Calculated properties

When K3Cu3P2 (R-3m) is calculated with PET-OMat-S+D3(BJ) (machine-learned potential), the average volume per atom is 22.0 A^3/atom. In experiments on it, the volume is 23.53 Å³/atom (diffraction).
When Zn5S2Se3 (Imm2) (+2.4% uniaxial strain along [010]) is calculated with Stillinger-Weber (force field), the average volume per atom is 21.9 A^3/atom.